* In2Ga5As7 [P1], neutral As vacancy (site 2 of 7), 28-atom cell: DFT (PBE) mean outward shift of the defect site's first shell of neighbours -0.184 Å, largest shift of a host atom 0.957 Å
* YNbO4 [P2/c], (001) surface, 7.9 Å slab: r2SCAN meta-GGA theoretical smallest direct gap 4.138 eV; vs measured: bulk YNbO4 (C2/c): band gap = 4.1 eV (powder, absorption edge and luminescence excitation)